| formula | space group | case | experimental value | theory | remark | result |
|---|---|---|---|---|---|---|
| intermetallic MnNi2 | P21/m, monoclinic | uniaxial [100] strain of +1.5% | - | MEAM (force field) | - | volume 12 Å³/atom |
| MnWC2 | P63/mmc | - | - | SevenNet-0 (machine-learned potential) | - | volume 10 Å³/atom |
| intermetallic PtCoAl | P-62m, hexagonal | - | - | EAM (force field) | - | shear modulus (Hill average) 14.38 GPa; Young's modulus (Hill average) 41.80 GPa; energy relative to the C2/m structure 267.9 meV/atom; Poisson's ratio (Hill average) 0.454; longitudinal speed of sound in a polycrystal 3.903 km/s; transverse speed of sound in a polycrystal 1.136 km/s |
| intermetallic Fe10MnCo | P-1, triclinic | - | - | PBEsol | - | volume 11 Å³/atom |
| Rh2CoNiAl4 | P4mm | - | - | PBEsol | - | volume 12 Å³/atom |
| yttrium scandium oxide (Y3ScO6) | R-3, rhombohedral | under biaxial strain of +0.75% in the (10-10) plane | - | HSE06 | - | volume 14 Å³/atom |
| lead tin beryllium selenide (PbSnBeSe3) | P21/m, monoclinic | - | - | SOGGA | - | volume 25 Å³/atom |
| intermetallic PtRuCu2Al6 | P3m1, trigonal | - | - | MACE-MPA-0 (machine-learned potential) | - | bulk modulus 130 GPa |
| SnNi2SeS2 | C2/m | - | - | AM05 | - | density of states within about 0.4 eV of the Fermi level 0.543 states/eV per atom |
| potassium gadolinium telluride (KGdTe2) | R-3m, rhombohedral | uniaxial [1-100] strain of +1.5% | - | PBEsol | doubtful: the result may have an error that comes from the set-up or the analysis | hole mass (harmonic mean over directions) 0.295 m_e |
| Mg2Pb3S2Se3 | Imm2, orthorhombic | uniaxial [100] strain of +0.75% | - | SevenNet-0 (machine-learned potential) | - | energy relative to the unstrained cell 0.278 meV/atom; uniaxial stress, positive in tension 0.469 GPa |
| intermetallic FeCoPtAu5 | Pmm2, orthorhombic | - | - | PBEsol+DMFT | - | largest lasting moment of a d shell in the paramagnet 2.740 μB; largest instantaneous moment of a d shell 2.848 μB |
| In2CN2O2 | P63/mmc | - | - | evGW@r2SCAN | - | calculated band gap 3.7 eV |
| MgCu3S2TeSe | Pm | - | - | r2SCAN | - | formation energy -0.4 eV/atom |
| C4H4GaI3N2 | P-1, triclinic | - | - | r2SCAN+D3(BJ) | without LO-TO splitting | highest zone-center phonon 3196 cm-1 |
| hafnium titanium telluride (HfTi4Te10) | P-3m1, trigonal | - | - | HSE06+D3(BJ) | doubtful: it includes the strain energy of another functional's geometry | formation energy -0.8 eV/atom |
| C8H6S2 | P21/c, monoclinic | - | volume = 11.96 Å³/atom (173 K, diffraction) | rVV10 | - | volume 11 Å³/atom |
| C18H19F2FeN6O3S2 | Cc, monoclinic | - | - | rVV10 | doubtful | volume 10 Å³/atom |
| AuMnS2 | P2/c | - | - | PET-OMat-S (machine-learned potential) | - | shear modulus (Hill average) 31.96 GPa; Young's modulus (Hill average) 84.43 GPa; Poisson's ratio (Hill average) 0.321; longitudinal speed of sound in a polycrystal 4.028 km/s; transverse speed of sound in a polycrystal 2.069 km/s; elastic Debye temperature 265.4 K |
| indium aluminum zinc oxide (InAlZnO4) | R3m, rhombohedral | lattice fixed to that of InGaZnO4 | - | PBEsol | - | lowest optical phonon at the zone centre (negative if imaginary) 94.12 cm⁻¹; mean electronic relative permittivity 4.209; long-wavelength refractive index (mean over directions) 2.052 |
| CuSn2 | Fm-3m | - | - | r2SCAN | - | shear modulus (Hill average) 12.64 GPa; Young's modulus (Hill average) 35.83 GPa; elastic constant C11 113.1 GPa; elastic constant C12 51.40 GPa; elastic constant C44 6.26 GPa; Poisson's ratio (Hill average) 0.417 |
| silicon tetrahydride | I-43m, cubic | ε_biax = -2.4% in the (111) plane, all other strains zero | - | LDA | - | hole mass (harmonic mean over directions) 0.847 m_e; energy relative to the unstrained cell 1.541 meV/atom; mean in-plane stress, positive in tension -0.723 GPa |
| RuBi2 | Fm-3m | - | - | HSE06 | - | formation energy 0.1 eV/atom |
| VCoFe | P4/nmm | - | - | LAK | doubtful | magnetic moment 0.9 μB/atom |